DFT results

formula  space group  system  functional  remark  calculated smallest direct gap [eV]  experimental value
tetragonal Hf₂PtNiGe₂  P4̄m2  +2% biaxial strain in the (001) plane, other dimensions held  PBEsol  -  0.650  -
cubic Ba₂ScTaO₆  Fm3̄m  on the lattice of Ba2YTaO6  HSE06  -  4.494  unstrained Ba2ScTaO6 (Fm-3m): band gap 4.66 eV (powder, diffuse reflectance)
orthorhombic BaPbZr₂O₆  Pmm2  -  HSE06@PBE  -  4.953  -
AgCuGa2Se4  I-4  -  HSE06  -  1.298  -
orthorhombic Ba₂TiPbO₆  Amm2  -  PBEsol  -  1.247  -
2H delafossite copper aluminum oxide  -  -3% uniaxial strain along [0001]  HSE06  -  3.967  -
orthorhombic ordered Zr₀.₂₅Ti₀.₇₅S₂  C222  -1% biaxial strain in the (001) plane  GFN1-xTB (tight binding)  -  0.300  -
monoclinic PdPt₃S₃Te  Pm  -  r2SCAN  -  0.166  -
GeO2  C2  -  PBE  -  3.531  GeO2 (rutile, P42/mnm): band gap 4.68 eV
cubic SrTiO3  Pm-3m  -  PBEsol0  -  4.379  smallest direct gap 3.74 eV (photoelectrolysis quantum efficiency)
monoclinic Ga₃AlP₃As  Cm  -3% uniaxial strain along [010]  r2SCAN+rVV10  -  1.773  -
cubic ordered Mg₀.₇₅Zn₀.₂₅O  Pm3̄m  +1.5% shear strain between [001] and [110]  r2SCAN  -  4.229  -
tetragonal yttrium niobate  I4̄m2  -  PBEsol  -  2.389  YNbO4 (C2/c): optical gap 4.4 eV (at an unstated temperature, from Tauc plots of transmittance, on a single crystal)
WPCl  -  free-standing 2D crystal, +2% biaxial strain in its plane  PBE  -  0.660  -
orthorhombic ordered Ge₀.₅Si₀.₅O₂  Cmmm  +3% uniaxial strain along [100]  GW (G0W0@PBEsol)  -  5.525  -
ordered MoSe₀.₅Te₁.₅  -  free-standing 2D crystal, -0.5% uniaxial strain along a shortest lattice vector  HSE06  -  1.662  -
tetragonal RbBr₂Cl  P4/mmm  -  GW (G0W0@LDA)  -  3.725  -
galena (lead sulfide)  Fm3̄m  +1% biaxial strain in the (001) plane  HSE06@PBE  -  0.919  unstrained PbS (rocksalt, Fm-3m): smallest direct gap 0.41 eV (300 K)
trigonal ScCu₂InO₄  P3̄m1  +2% uniaxial strain along [1-100]  GW (G0W0@PBE)  -  1.951  -
orthorhombic Hf₄Sn₂SiGeO₁₆  Pmmm  -1% uniaxial strain along [010]  PBE  -  1.949  -
rhombohedral Ge₂O₃H₂  R3̄  +2.25% shear strain between [11-20] and [1-100]  HSE06@PBE  -  6.373  -
rhombohedral CsO₃Cl  R3m  -1.5% biaxial strain in the (11-20) plane  PBE0@PBE  -  7.814  -
ferroelectric orthorhombic hafnium oxide  -  +3% biaxial strain in the (001) plane  HSE06@PBE  -  6.500  unstrained HfO2 (monoclinic, P21/c): smallest direct gap 5.61 eV (powder, 300 K, diffuse reflectance)
KAgIn2Se4  I-4  -  PBE  -  0.578  -
zinc-blende Si₀.₅Ge₀.₅  F4̄3m  at 4 GPa  vdW-DF-C09  -  2.031  -
anatase TiO2  I41/amd  +2% biaxial strain in the (001) plane, other dimensions held  PBE0  -  4.572  unstrained TiO2 (anatase, I41/amd): smallest direct gap 3.5 eV
tetragonal GaBAs₂  P4̄m2  -  PBEsol  -  0.588  -
tetragonal LuSi₂TaO₈  I4̄  -  HSE06@PBE  -  5.529  -
famatinite-type Ga₀.₇₅Al₀.₂₅As  -  +3% uniaxial strain along [100], other dimensions held  rev-vdW-DF2  -  0.386  Ga0.75Al0.25As (alloy, F-43m): band gap 1.81 eV (film, 300 K, direct, reflectivity)
indium monoselenide  -  free-standing 2D crystal, +1% uniaxial strain along a shortest lattice vector  HSE06  -  2.815  -
tetragonal PbTiO3  P4mm  +2% biaxial strain in the (110) plane, other dimensions held  PBEsol  -  2.454  -
rhombohedral AgCu₃O₂  R3̄m  at 4 GPa  GW (G0W0@PBE)  doubtful: the step to a band edge, which was taken from another method's bands, may not hold here  1.458  -